First-principles data

We ran MACE-MPA-0 (machine-learned potential) on Ge1 Ir1 Pd1 Si1 [Pm] (+1.2% biaxial strain in the (100) plane) and found that its V/N is 15.6 Å³ per atom. We ran PET-OMat-S (machine-learned potential) on LuAlO3 [R3m] and found that its V/N is 11.4 Å³ per atom. In experiments on BaZrO3 (Pm-3m), the volume is 14.73 Å³/atom (diffraction). When cubic barium zirconium oxide is calculated with SevenNet-0 (machine-learned potential), the V/N is 15.4 Å³ per atom. We ran PET-MAD-S 1.6+D3(BJ) (machine-learned potential) on Hf1 Mo1 O5 [Pm] (-3% uniaxial strain along [100]) and found that its V/N is 13.1 Å³ per atom.